## strontium cadmium fluoride SrCdF4 in #88
DFT-r2SCAN results
V/N: 15 Å^3/atom

## Ga5BAs6 in #25
DFT-PBEsol results
V/N: 21 Å^3/atom

## Cs2CuInCl6 in Fm-3m
DFT-PBEsol results
V/N: 26 Å^3/atom

## Ba3P2O2Te6 in #164
MACE-MPA-0+D3(BJ) (machine-learned potential) results
V/N: 33 Å^3/atom

## zirconium niobium molybdenum germanide ZrNbMo2Ge2 in #99
PET-OMAD-S (machine-learned potential) results
V/N: 17 Å^3/atom

## ordered Mg0.8Zn0.2O in #139, at 3 GPa
rigid-ion Morse (force field) results
V/N: 9 Å^3/atom

## ordered Mg0.75Zn0.25O in #156
PET-OMat-S (machine-learned potential) results
V/N: 12 Å^3/atom

## AgScS2 in P-4m2
DFT-r2SCAN results
V/N: 24 Å^3/atom

## zirconium titanium niobium nitride ZrTiNbN3 in #107
DFT-PBEsol results
remark: doubtful: it relaxed to a cell whose proportions differ from the given one's by over 8%
V/N: 11 Å^3/atom

## CuHg2InSe4 in I-4
HISS results
V/N: 27 Å^3/atom

## GaVO4 in Fd-3m
DFT-HSE06 results
V/N: 11 Å^3/atom

## lutetium nickel germanide LuNi4Ge in #216
rMS-RPBEl results
V/N: 13 Å^3/atom

## Sr6ZrO8 in Fm-3m, at 6 GPa
DFT-r2SCAN results
V/N: 17 Å^3/atom

## TiCr5 intermetallic in #12, -2.4% isotropic strain within the (010) plane
MACE-MPA-0 (machine-learned potential) results
V/N: 12 Å^3/atom

## HfSiO4 in I41/amd, -1% biaxial strain in the (100) plane
DFT (LDA) results
V/N: 10 Å^3/atom
measured: unstrained HfSiO4 (I41/amd): volume 10.73 Å³/atom (diffraction)

## Pd2Ag3 intermetallic in #12
DFT-HSE06 results
V/N: 16 Å^3/atom